{"formula": "Sr2La2CuAgO8", "sg": "Amm2", "xc": "PBEsol", "formation enthalpy [eV per atom]": -2.22}
{"formula": "NbCoCu4", "sg": "F-43m", "xc": "r2SCAN+rVV10", "volume [A^3/atom]": 12.1}
{"formula": "Cs2LiFeCl6", "sg": "Fm-3m", "xc": "TPSS", "remark": "not the ground state; doubtful", "directionally averaged hole effective mass (harmonic mean) [m₀]": 1.224}
{"formula": "Cu2Al5", "sg": "I4/mmm", "xc": "r²SCAN", "calculated band gap E_g [eV]": 0.00}
{"formula": "Si3C2Ge", "sg": "C222", "xc": "PET-OMAD-S (machine-learned potential)", "lowest optical phonon frequency at Γ (imaginary shown as negative) [cm^-1]": 143.2}
{"formula": "Li2PbI4", "sg": "Imma", "xc": "PET-OMat-S (machine-learned potential)", "volume [A^3/atom]": 36.8}
{"formula": "Cr2Mn3Al", "sg": "P4/mmm", "case": "+0.75% biaxial strain parallel to (100)", "xc": "r²SCAN", "volume [A^3/atom]": 11.3}
{"formula": "MgCdTe2", "sg": "P4/mmm", "xc": "HSE06", "calculated band gap E_g [eV]": 0.00}
{"formula": "Bi-IV", "sg": "Cmce", "case": "-2.25% biaxial strain in the (010) plane", "xc": "PBEsol", "unit-cell parameter a [Å]": 11.08, "unit-cell edge length b [Å]": 6.823, "c lattice constant [Å]": 6.390, "mass density [g/cm^3]": 11.49, "⟨d_NN⟩ [Å]": 3.285, "shortest Bi–X distance (X in the first shell) [Å]": 3.255, "measured": "Bi (Cmce): a = 4.53, c = 4.87 Å (film, 1 layer, 295 K, STM, on the paper's own axes); unstrained Bi (native bismuth, R-3m): density = 9.8 g/cm³"}
{"formula": "Br", "sg": "Cmce", "xc": "rVV10", "bulk modulus K [GPa]": 18, "measured": "bulk modulus = 13.3 GPa (solid, pressure derivative assumed 5.2, diamond-anvil XRD)"}
{"formula": "Nb4Ge3", "sg": "I4/mmm", "xc": "PET-OMat-S (machine-learned potential)", "elastic constant C44 [GPa]": 51.66, "Poisson's ratio (Hill)": 0.305, "longitudinal acoustic velocity (polycrystalline average) [km s⁻¹]": 5.506, "transverse sound velocity v_t of the polycrystalline aggregate [km s⁻¹]": 2.917, "θ_D from elastic constants [K]": 375.6}
{"formula": "A15 Cr3Pt", "case": "+1.5% biaxial strain parallel to (111)", "xc": "r2SCAN-L", "density of states N(E) averaged over approximately E_F ± 0.2 eV [states/eV per atom]": 1.530, "ΔE vs. the undeformed cell [meV/atom]": 3.699, "mean in-plane stress (negative in compression) [GPa]": 3.312}
{"formula": "C23H25NO4", "sg": "P-1", "xc": "optB88-vdW", "remark": "doubtful: the cell isn't fully relaxed", "volume [A^3/atom]": 9.0, "measured": "volume = 9.66 Å³/atom (173 K, diffraction)"}
{"formula": "Mo2Se3Te", "sg": "P-1", "case": "ordered P-1 structure with 41% unlike-atom pairs", "xc": "optB88-vdW", "remark": "doubtful: it includes the strain energy of another functional's geometry", "ΔE vs. Pm order [meV/atom]": 4.721}
{"formula": "Pd6NiBi", "sg": "P4/mmm", "case": "under uniaxial strain of -1% in the [001] direction", "xc": "LDA", "density of states N(E) averaged over approximately E_F ± 0.2 eV [states/eV per atom]": 1.420, "spin polarisation in the vicinity of the Fermi level [%]": -32.13, "largest local magnetic moment (spin contribution) [μB]": 0.482, "magneto-crystalline anisotropy energy per atom (positive values indicate an easy axis) [meV/atom]": -0.042, "MAE per unit volume (positive for easy-axis anisotropy) [MJ/m³]": -0.455, "orbital magnetic moment of the most magnetic element [μB]": 0.064}
{"formula": "YPdSi", "sg": "P63/mmc", "xc": "PET-OMat-S (machine-learned potential)", "lowest optical phonon frequency at Γ (imaginary shown as negative) [cm^-1]": -34.03}